DFT results

Task: estimate the HSE06@PBE result for the (100) surface plane of K-Mg-Bi compound KMgBi (P4/nmm) (thickness t = 9.7 Å).
Answer: electron affinity 2.7 eV

Q: What does PBE+D3 give for a 2D form of BrCuTe2?
A: The ionization energy is 5.1 eV.

Q: What does GGA-PBE give for a 2D form of CdI2-type iron(II) bromide (2-layer-thick film)?
A: The work function is 4.9 eV.

Q: What does DFT-LDA give for the (11-20) surface of Sn5SSe4 (R-3m) (8.4 Å film)?
A: The ionization energy is 4.7 eV.

Q: What does GGA-PBEsol give for BrCl5H4K2O2 (P1) (remark: doubtful)?
A: The electron effective mass is 2.59 electron masses.

Task: estimate the GGA-PBEsol result for the point defect P_{C} (site 1 of 2) in tantalum carbide (P6_3mc) (substituted fraction x = 1/16) (remark: doubtful: it includes the strain energy of another functional's geometry).
Answer: substitution energy 1.0 eV

Q: What does MACE-MPA-0 (machine-learned potential) give for an ordered W0.25Mo0.75(0001) slab (R-3m) (thickness t = 4.5 Å)?
A: The surface energy is 3.2 J/m².

Q: What does GGA-PBE give for a 2D form of OPb2S (remark: doubtful: the cell and its end members may not have kept one structure)?
A: The energy of mixing from PbO and PbS as such sheets is 259.7 meV/atom.

Task: estimate the GGA-PBE result for a neutral Ge-on-W antisite (next to 2 Ge and 8 Si) in NbW2GeSi5 (Cm) (27-atom cell, from the pure elements) (remark: doubtful: it includes the strain energy of another functional's geometry).
Answer: formation energy 4.4 eV

Q: What does vdW-DF give for a sheet of TiSSe (P3m1) (4 layers)?
A: The density of states within about 0.2 eV of the Fermi level is 0.218 states/eV per atom.

Experimentally, Fe3Ga (Pm-3m) has a = 3.701 Å (diffraction).
Q: What does GGA-PBE give for L12 Fe3Ga (Pm-3m)?
A: The lattice constant a is 3.663 Å, the density is 8.016 g/cm³, the mean distance to the nearest neighbour is 2.590 Å and the shortest distance between two atoms is 2.590 Å.

Q: What does DFT-LDA give for Ti2TaWSi4 (Pmm2)?
A: The density of states within about 0.4 eV of the Fermi level is 0.493 states/eV per atom.

Q: What does GGA-PBEsol give for Cu2ClBr (Pmc21)?
A: The lattice constant a is 3.835 Å, the lattice constant b is 6.615 Å, the lattice constant c is 6.347 Å, the density is 5.000 g/cm³, the mean distance to the nearest neighbour is 2.315 Å and the shortest distance between two atoms is 2.275 Å.

Q: What does HSE give for an ordered AlP0.75As0.25(11-20) slab (R3m) (thickness t = 5.9 Å)?
A: The theoretical band gap is 1.0 eV.

Q: What does rigid-ion Morse (force field) give for ZnNi3O4 (Pm-3m) (remark: not the ground state)?
A: The volume is 9 Å³ per atom.

Task: estimate the GGA-PBEsol result for a dhcp cobalt(0001) slab (P6_3/mmc) (thickness t = 4.0 Å).
Answer: magnetic moment 1.7 μB per atom

Q: What does HSE give for the point defect Bi_{Se} (site 3 of 3) in tungsten sulfoselenide (P3m1) (doped with 16.7% bismuth) (remark: doubtful)?
A: The net spin moment of the cell is 0.375 μB and the largest spin moment on one atom is 0.388 μB.

Q: What does rev-vdW-DF2 give for the point defect P_{Se} in PtSeTe (P3m1) (substituted fraction x = 1/9) (remark: doubtful: the average over energy may be far from the value at the Fermi level itself, and can even change the other way)?
A: The density of states within about 0.4 eV of the Fermi level is 0.300 states/eV per atom.

Q: What does EAM (force field) give for FePt2Ag (C2/m)?
A: The volume is 14 Å³ per atom.

Experiment gives BN (cubic, F-43m) an electron affinity of -0.3 eV.
Q: What does r2SCAN+rVV10 give for a sheet of BN (Fmm2) (4 layers)?
A: The electron affinity is 1.7 eV.

Q: What does DFT-LDA give for a 2D form of calcium cadmium bromide (CaCdBr4) (P2/m) (3-layer-thick film)?
A: The ionization energy is 7.6 eV.

Q: What does r²SCAN give for zirconium manganese nickel telluride (Zr12MnNiTe4) (P-62m)?
A: The density of states within about 0.4 eV of the Fermi level is 0.712 states/eV per atom, the shear modulus (Hill average) is 62.80 GPa, the Young's modulus (Hill average) is 160.3 GPa, the elastic constant C11 is 199.7 GPa, the elastic constant C12 is 86.26 GPa and the elastic constant C13 is 80.51 GPa.

In experiments on W (Im-3m), the plasma energy is 6.4 eV. In experiments on W (Im-3m), the product of resistivity and mean free path is 10.1 10⁻¹⁶ Ω m² (film, by Fuchs' model, Fuchs-Sondheimer fit of resistivity against thickness).
Task: estimate the SCAN result for tungsten.
Answer: density of states within about 0.4 eV of the Fermi level 0.431 states/eV per atom, Drude plasma energy (mean over directions) 8.078 eV and resistivity times mean free path, ρλ (mean over directions) 8.031 10⁻¹⁶ Ω m²

Task: estimate the r²SCAN result for the point defect W_{Nb} in Ta-Nb-Ir compound Ta2NbIr (Fm-3m) (substituted fraction x = 1/8).
Answer: density of states within about 0.4 eV of the Fermi level 0.474 states/eV per atom